Calculated properties

r²SCAN+rVV10 run on La5GaTe4 (I4/m) finished: average volume per atom = 33.4 Å3/atom
r²SCAN+U run on Cu3InO6 (Cmmm) finished: magnetic moment = 0.00 μB/atom
r²SCAN+U run on In2Ti2O7 (Fd-3m) finished: enthalpy of formation = -2.58 eV atom⁻¹
r²SCAN+rVV10 run on C4H7AsO2S2 (P2_12_12_1) finished: incompressibility = 14 GPa
HSE06 run on ordered RuSe0.5S1.5 (R-3) finished: calculated Eg^dir = 1.63 eV
r²SCAN run on Fe3Si (P4/mmm), (111) surface finished: surface formation energy = 2.14 J/m2
r²SCAN+rVV10 run on ordered MgSn0.5Si0.5N2 (I-42m) finished: average volume per atom = 12.0 Å3/atom
r²SCAN run on MgPdF6 (R-3) finished: density ρ = 4.24 g/cm3, formation energy with respect to competing phases = -69 meV/atom, cohesive energy of the solid = 3.74 eV atom⁻¹; vs expt.: density 4.21 g/cm³ (LiSbF6 type, X-ray)
r²SCAN run on Co2CuGe2 (Pmma) finished: imaginary part of the interband dielectric function averaged over 800–2500 nm = 20.6, average C_abs/V of a small sphere in water (λ = 700–1350 nm) = 6.7 μm² per μm³, average C_abs/V of a small sphere in water (λ = 400–700 nm) = 15.6 μm² per μm³
r²SCAN run on ZnMo2O7 (P2_1) finished: density ρ = 3.39 g/cm3, formation energy with respect to competing phases = 52 meV/atom, cohesive energy of the solid = 5.23 eV atom⁻¹
r²SCAN+DMFT at 600 K with a fixed double counting, paramagnetic, with an assumed rate for phonons run on TiMnGa2 (P4/mmm), double counting: fixed, bands: r2scan, kelvin: 600 finished: paramagnetic ρ_DMFT(600 K) = 122 μΩ·cm, paramagnetic DMFT Seebeck coefficient at 600 K = -2 μV K⁻¹
r²SCAN+rVV10 run on germanium(II) sulfide (Cmcm) finished: density ρ = 4.33 g/cm3, formation energy with respect to competing phases = 88 meV/atom, cohesive energy of the solid = 3.78 eV atom⁻¹; vs expt.: GeS (Pnma): cohesive energy 715 kJ/mol (heats of formation); GeS (amorphous): density 3.31 g/cm³ (freshly precipitated powder)
HSEsol run on Ga4SnS8 (R3m) finished: average volume per atom = 19.6 Å3/atom
r²SCAN run on YbMg2Bi2 (P-3m1) finished: magnetic moment = 0.00 μB/atom
r²SCAN+U+rVV10 run on Ti2GeO6 (P4_2/mnm), temperature: 300 finished: phonon thermal conductivity κph in the direction where it is highest, from the Boltzmann equation with r2SCAN+U at room temperature = 11.03 W/(m·K), directionally averaged isotopically pure lattice thermal conductivity κ_lat at room temperature from the Boltzmann transport equation with r²SCAN+U = 10.05 W/(m·K), 4-phonon to total scattering rate ratio τ_4ph⁻¹/τ_tot⁻¹ for heat-carrying modes (phonon BTE, r2SCAN+U, 300 K) = 9.7 %, MFP above which phonons contribute half of κL at room temperature from the Boltzmann transport equation with r²SCAN+U = 23.0 nm, lattice thermal conductivity along the a axis at room temperature from the Boltzmann transport equation with r2SCAN+U = 9.34 W/(m·K), b-axis κL at room temperature from the phonon BTE with r2SCAN+U = 9.34 W/(m·K)
r²SCAN run on MnCoGa2 (P4/mmm) finished: shear modulus = 69 GPa, elastic modulus = 173 GPa
HSE06 run on BaCu2GeS4 (P3_121) finished: calculated energy gap = 2.37 eV; vs expt.: band gap 2.49 eV (UV-vis diffuse reflectance)
HSE06, on the structure from r²SCAN+rVV10, of the electrons alone, at long wavelengths run on NaSbTe2 (R-3m) finished: birefringence Δn calculated with HSE06 = 1.353, index of refraction calculated with HSE06 = 3.748
r²SCAN run on Cs2Hf(BO3)2 (R-3m) finished: enthalpy of formation = -2.81 eV atom⁻¹
Boltzmann equation in PET-MAD, on a structure that the potential relaxed and DFT didn't run on CdInPS (Cm), temperature: 300 finished: proportion of lattice thermal conductivity due to interband phonon tunnelling at room temperature (Boltzmann transport, machine-learned interatomic potential) = 1.20 %, four-phonon scattering rate normalized to the total rate for heat-carrying phonons at room temperature (BTE with MLP force constants) = 19.2 %, mean free path above which phonons carry half of the heat at room temperature (Boltzmann transport, machine-learned potential) = 187.8 nm, lattice contribution to the a-axis thermal conductivity at room temperature (MLFF + BTE) = 10.34 W/(m·K), MLIP-BTE κl ∥ b at room temperature = 7.88 W/(m·K), κL,c(300 K) from MLIP + phonon BTE = 9.71 W/(m·K)
r²SCAN run on SrGeTeO6 (P312) finished: average volume per atom = 13.5 Å3/atom; vs expt.: volume 13.34 Å³/atom (diffraction)
perturbation theory (r²SCAN) run on AgZnGaS3 (Cm) finished: electronic contribution to the dielectric constant as entered in AMSET = 6.0
r²SCAN, at 300 K with vibrations run on MgNiP (Pnma) finished: phonon-corrected volume V at room temperature from the r2SCAN meta-GGA = 13.65 Å3/atom
r²SCAN run on ordered AlSb0.5P0.5 (P-4m2), (110) facet finished: surface formation energy = 0.92 J/m2